First-principles data

At the PW91 level, RbC2N3 (space group Pbcm) shows a computed direct band gap of 4.716 eV.
According to r²SCAN+D3(BJ), Te5Se (space group #5) has a volume per atom of 33.1 A^3/atom.
At the PBEsol level, a Nb atom occupying a Zr lattice site (site 2 of 2) in HfZr3O8 (space group #25) (1 in every 6 substituted) shows a length of lattice vector a of 3.577 Å, a length of lattice vector b of 7.141 Å, a unit cell dimension c of 5.148 Å, a mean dopant-site bond length (CN = 4) of 2.002 Å and a change in cell volume per atom of -0.582 %.
According to r²SCAN+rVV10, a two-dimensional structure of HfZr2Se6 (space group #162) (1L) has an electron affinity of 5.14 eV.
According to r2SCAN, the (11-20) surface of InAlNSb (space group P3m1) (9.7 Å film) has a surface formation energy of 0.15 J m⁻².
At the r2SCAN level, the (11-20) surface plane of Hf2CN (space group #166) (film 6.4 angstroms in thickness) (remark: doubtful: it includes the strain energy of another functional's geometry) shows a surface formation energy of 3.51 J m⁻².
At the r²SCAN+D3(BJ) level, the (010) surface of In3P2Sb (space group Imm2) (12.9 Å film) shows a valence band maximum below the vacuum level of 4.78 eV.
At the PBEsol level, OsRu3GeSn3 (space group #1) shows an average distance from Os to its 13 nearest neighbors of 2.897 Å.
According to PBE, disilicon carbide (space group #44) has a mean density of states in a window of roughly ±0.4 eV centred on EF of 0.136 states/eV per atom.
At the revPBE+D3(BJ) level, an Al atom occupying a Si lattice site (site 1 of 2) in 4H-silicon carbide (1 in every 16 substituted) (remark: doubtful: it includes the strain energy of another functional's geometry) shows a substitutional energy of 1.95 eV.
According to LDA, ScVS2Se2 (space group P3m1) has a mean density of states in a window of roughly ±0.4 eV centred on EF of 0.512 states/eV per atom, a spin polarization around the Fermi energy of -9.02 % and a largest atomic spin magnetic moment of 1.005 μ_B.
According to rev-vdW-DF2, a sheet of WMoTe4 (space group Cm) (1 layer) has an average nearest-neighbor distance ⟨dNN⟩ of 2.730 Å, a thickness d from the bottommost to the topmost atom of 3.635 Å, a length of lattice vector a of 3.532 Å and a length of lattice vector b of 6.119 Å.
At the PBE level, In3Sb2As (space group Cmc21) (remark: doubtful: it includes the strain energy of another functional's geometry) shows a ΔE_mix vs. P63mc InSb and P63mc InAs of 6.493 meV atom⁻¹.
At the optB86b-vdW level, a neutral H interstitial in GeSi2 (space group C2/m) (36-atom cell, Si-rich) (remark: doubtful: it includes the strain energy of another functional's geometry) shows a formation energy of 1.52 eV.
At the PBEsol level, a neutral Sb vacancy (site 1 of 2) in Ga3SbAs2 (space group #156) (pure-element reservoirs, 48-atom supercell) shows a formation energy of 2.25 eV.
At the PBE+U level, Mg3MnO4 (space group #12) shows a largest atomic spin magnetic moment of 4.605 μ_B.
At the LDA level, Hf4N3 (space group #69) shows a computed band-gap energy of 0.00 eV.
According to PBE, a neutral Mo vacancy in C15 HfMo2 (in the hafnium-rich limit, using a cell of 24 atoms) (remark: doubtful: it includes the strain energy of another functional's geometry) has a formation energy of 2.56 eV.
Measurements on bulk C (diamond, Fd-3m) find a band gap of 5.5 eV. At the HSE06 level, the (111) surface of C (space group Fd-3m) (6.2 Å film, hydrogen-capped) shows a computed band-gap energy of 3.65 eV.
At the rSCAN level, Li2ZnCdP2 (space group #115) shows a formation enthalpy of -0.60 eV atom⁻¹.
At the r2SCAN level, the (11-20) surface plane of PdTeSe (space group #156) (film 7.9 angstroms in thickness) shows an electron work function of 4.74 eV.
At the SCAN level, Pb2SeS (space group P4/mmm) shows a K0 of 57 GPa.
At the PBEsol level, a Fe atom occupying a Ni lattice site in CoNiB (space group #46) (1 in every 8 substituted) shows a substitutional energy of -0.06 eV.
According to PBE, neutral antisite Mo on the S sublattice (site 1 of 3) in TaMoS3Se (space group #156) (24-site supercell) has a mean density of states in a window of roughly ±0.4 eV centred on EF of 0.235 states/eV per atom.